Calculated properties

compound & space group & system & functional & theoretical VBM–CBM gap [eV] & measured \\
\hline
vacancy-ordered double perovskite cesium hexachlorotellurate & Fm-3m & under 3 GPa pressure & GW (G0W0 from PBE) & 3.6 & Cs2TeCl6 (Fm-3m) at ambient pressure: optical gap 3.15 eV (powder, 300 K, UV-vis absorption) \\